According to DFT (PBEsol), Cl3 H1 Na4 (Pm$\bar{3}$m, no. 221) has an electron effective mass of 0.61 m_e.
According to PBEsol+SOC, fcc aluminum has a density of states within about 0.2 eV of the Fermi level of 0.385 states/eV per atom and a mean Fermi velocity of 15.02 10⁵ m/s.
In the lab, NiS (P63/mmc) shows a volume of 13.71 Å³/atom (300 K, diffraction). At the SevenNet-0 (machine-learned potential) level, NiAs-type nickel(II) sulfide shows a volume of 13.3 Å³/atom.
According to r2SCAN meta-GGA, Al2 Rh1 Ti1 (P4/mmm, no. 123) has a volume of 14.7 Å³/atom.
At the DFT (PBEsol) level, Al2 In1 P3 (I$\bar{4}$m2, no. 119) (fixed InAl$_{2}$As$_{3}$ cell) shows a hole mass (harmonic mean over directions) of 0.236 m_e.
According to r2SCAN meta-GGA, Al2 Ru3 Ti1 (P4/mmm, no. 123) has a density of states within about 0.2 eV of the Fermi level of 0.637 states/eV per atom.
Experimentally, ZnO (P63mc) has a highest zone-centre phonon of 552 cm⁻¹ (the silent B1 mode, at 10 K, by inelastic neutron scattering, on a single crystal). According to DFT (PBEsol), wurtzite zinc oxide (P6$_{3}$mc, no. 186) (remark: without LO-TO splitting) has a highest zone-center phonon of 531 cm-1.
Experimentally, Rb2S (Fm-3m) has a volume of 37.31 Å³/atom (diffraction). According to DFT-LDA, cubic rubidium sulfide has a volume of 35.5 Å³/atom.